Calculated properties

At the SevenNet-0 (machine-learned potential) level, NbRh₃Ga₂ intermetallic (P4/mmm, #123) (remark: without LO-TO splitting) shows an ω_max(Γ) of 237 1/cm.

At the PBEsol level, Ga₂BP₃ (Cmc2₁, #36) (under uniaxial strain of -1.5% in the [010] direction) (remark: without LO-TO splitting) shows an ω_max(Γ) of 713 1/cm.

According to HSE06, Nb3W5 (Im-3m) (on the lattice of V3W5) has a calculated band-gap energy of 0.00 eV.

According to GFN1-xTB (tight binding), Ga₅BP₆ (Pmm2, #25) has a softest optical mode frequency at q = 0 (negative if unstable) of 67.87 1/cm.

At the HSEsol level, the cesium strontium manganese iodide Cs₂SrMnI₆ (Fm3̄m, #225) shows a largest local spin magnetic moment μ_spin of 4.669 μ_B, a ν_H of 0.312, a longitudinal wave speed c_L in a polycrystal of 2.600 km s⁻¹, a v_t (polycrystal) of 1.358 km s⁻¹ and a Debye temperature from elastic constants of 128.2 K.

At the OFR2 level, the barium hafnium phosphide BaHfP₂ (R3̄m, #166) shows a formation energy of -1.25 eV/atom.

At the r2SCAN level, Ti3AlC (Pm-3m) (-1.2% biaxial strain in the (001) plane) shows a density of states N(E) averaged over approximately E_F ± 0.2 eV of 0.559 states/eV per atom, a ΔE vs. the undeformed cell of 5.112 meV atom⁻¹ and an average in-plane normal stress (+ tensile, − compressive) of -4.832 GPa.

At the PBEsol level, the titanium molybdenum silicide TiMoSi₂ (Pmn2₁, #31) shows an average volume per atom of 14.2 Å³ per atom.

According to PBEsol, the potassium magnesium antimonide KMg₄Sb₃ (P4/mmm, #123) has a c13 of 9.78 GPa, a c33 of 35.91 GPa, a c44 of 0.47 GPa and a ν_H of 0.372.

According to rVV10, Ge₂Sc₂Se₅ (R3m, #160) has a c33 of 38.43 GPa, a c44 of 11.68 GPa and a ν_H of 0.270.

According to PET-OMAD-S (machine-learned potential), Rb₂ZrCl₂I₄ (C2/m, #12) (biaxially strained by +1% in the (001) plane) has a ΔE vs. the undeformed cell of 0.593 meV atom⁻¹ and an average in-plane normal stress (+ tensile, − compressive) of 0.242 GPa.

According to PET-OMAD-S (machine-learned potential), the lithium tin arsenide LiSnAs (R3̄m, #166) (biaxially strained by -3% in the (101̄0) plane) has a softest optical mode frequency at q = 0 (negative if unstable) of 67.23 1/cm.

According to PBEsol, MgHg₂Se₂Te (Cm, #8) has an isotropic shear modulus μ (Hill approximation) of 13.69 GPa, a VRH-averaged elastic modulus E of 37.31 GPa, a ν_H of 0.363, a longitudinal wave speed c_L in a polycrystal of 3.103 km s⁻¹, a v_t (polycrystal) of 1.439 km s⁻¹ and a Debye temperature from elastic constants of 155.7 K.

At the r2SCAN level, Ti₄C₃Si (Pmm2, #25) shows a calculated density of 4.285 g cm⁻³, a mean nearest-neighbour distance of 2.104 angstrom, an a of 3.009 angstrom, a b lattice parameter of 6.162 angstrom, a lattice parameter c of 5.343 angstrom and an average distance from the Ti site to its 6 nearest neighbors of 2.318 angstrom. Experiment gives Ti4C3Si (P63/mmc) a density of 4.59 g/cm³ (theoretical density from lattice parameters).

According to GFN1-xTB (tight binding), the titanium molybdenum carbide Ti₃MoC₄ (R3̄m, #166) (remark: without LO-TO splitting) has an ω_max(Γ) of 575 1/cm.

At the r2SCAN+D3(BJ) level, RbH₂I (Pmmn, #59) (remark: without LO-TO splitting) shows an ω_max(Γ) of 4342 1/cm.

At the LDA level, rutile PbO₂ (ε_biax = +1.5% in the (110) plane, all other strains zero) shows a softest optical mode frequency at q = 0 (negative if unstable) of 62.12 1/cm.

According to PBEsol, GaAl3AsSb3 (R3m) has a softest optical mode frequency at q = 0 (negative if unstable) of 39.43 1/cm.

At the r2SCAN level, Zr3NiO (Cmcm) shows a formation energy of -1.41 eV/atom.

At the PBEsol level, the radium lanthanum bismuth oxide Ra₂LaBiO₆ (C2/m, #12) shows an isotropic shear modulus μ (Hill approximation) of 42.03 GPa, a VRH-averaged elastic modulus E of 112.2 GPa, a ν_H of 0.335, a longitudinal wave speed c_L in a polycrystal of 4.438 km s⁻¹ and a v_t (polycrystal) of 2.208 km s⁻¹.

At the LDA level, the copper silver cobalt bromide CuAgCoBr₄ (I4̄, #82) shows a net spin moment of 0.43 μB/atom.

According to HSE06, La2PdZnAs2O2 (P-4m2) (+1.6% biaxial strain in the (110) plane) has a density of states N(E) averaged over approximately E_F ± 0.2 eV of 0.345 states/eV per atom, a ΔE vs. the undeformed cell of 3.809 meV atom⁻¹ and an average in-plane normal stress (+ tensile, − compressive) of 2.021 GPa.

According to r2SCAN+D3(BJ), CsZn₄P₂As (P4/mmm, #123) has a reciprocal of the direction-averaged inverse hole effective mass of 0.332 m_0.

According to r2SCAN, the magnesium zinc selenide MgZnSe₂ (Pmma, #51) has an average volume per atom of 22.6 Å³ per atom.

According to AFQMC, zinc blende SiC has a bulk modulus B of 225 GPa. In the lab, it shows a bulk modulus of 227 GPa (3C, Raman).

At the r2SCAN level, CsRbLa2O4 (P-6m2) (-1.5% biaxial strain in the (0001) plane) shows a static dielectric constant κ of 17.4.

At the r2SCAN level, MgLa₂SiO₆ (R3̄, #148) (remark: doubtful: two programs disagree under PBEsol) shows an average κ_L at room temperature of 5.365 W/mK, a lattice thermal conductivity perpendicular to the c axis at room temperature of 4.976 W/mK, a c-axis lattice thermal conductivity at room temperature of 6.144 W/mK and an isotropic average of the lattice thermal conductivity tensor at room temperature in the absence of isotopic disorder of 5.402 W/mK.

According to r2SCAN+SOC, GeSi₇C₂ (R3m, #160) (external pressure of 6 GPa) has a density of states N(E) averaged over approximately E_F ± 0.2 eV of 0.086 states/eV per atom.

According to PBEsol, YTlSTe (R3m) has a c13 of 23.10 GPa, a c33 of 53.23 GPa, a c44 of 15.52 GPa, a ν_H of 0.287, a longitudinal wave speed c_L in a polycrystal of 3.046 km s⁻¹ and a v_t (polycrystal) of 1.664 km s⁻¹.

According to r2SCAN+rVV10, Ga₃Al₂P₂Sb₃ (R3m, #160) ([112̄0]–[11̄00] shear strain: +2.25%) has a calculated band-gap energy of 0.27 eV.

At the r2SCAN level, the tantalum arsenide TaAs (I4₁md, #109) (under uniaxial strain of +1.5% in the [001] direction) shows an a of 3.425 angstrom, a lattice parameter c of 11.92 angstrom, a calculated density of 12.15 g cm⁻³, a mean nearest-neighbour distance of 2.619 angstrom, a minimum distance from Ta to its nearest neighbors of 2.619 angstrom and a maximum first-shell Ta–neighbour separation r_max of 2.621 angstrom. In experiments on unstrained TaAs (body-centred tetragonal, I41md), a = 3.437, c = 11.656 Å (earlier structural studies).

According to MS2, the vanadium iridium carbide V₂IrC (R3m, #160) (remark: doubtful: it includes the strain energy of another functional's geometry) has a formation energy of -0.53 eV/atom.